{"compound": "full-Heusler MnCo2Ge", "system": "-3% biaxial strain parallel to (001)", "method": "r2SCAN+rVV10", "average volume per atom [Å³/atom]": 11.1}
{"compound": "fluorite-type PtGa2", "space_group": "Fm-3m", "system": "+2% [001] uniaxial strain", "method": "TPSS", "average volume per atom [Å³/atom]": 17.6, "measured": "unstrained PtGa2 (Fm-3m): volume 17.21 Å³/atom (diffraction)"}
{"compound": "trigonal BaAl2Ge2O8", "space_group": "P-3", "method": "rigid-ion Morse (force field)", "average volume per atom [Å³/atom]": 15.4, "measured": "BaAl2Ge2O8 (C2/c): volume 15.11 Å³/atom (diffraction)"}
{"compound": "orthorhombic ZrSc intermetallic", "space_group": "Pmma", "system": "periodic 1/1 multilayer", "method": "TM", "average volume per atom [Å³/atom]": 23.4}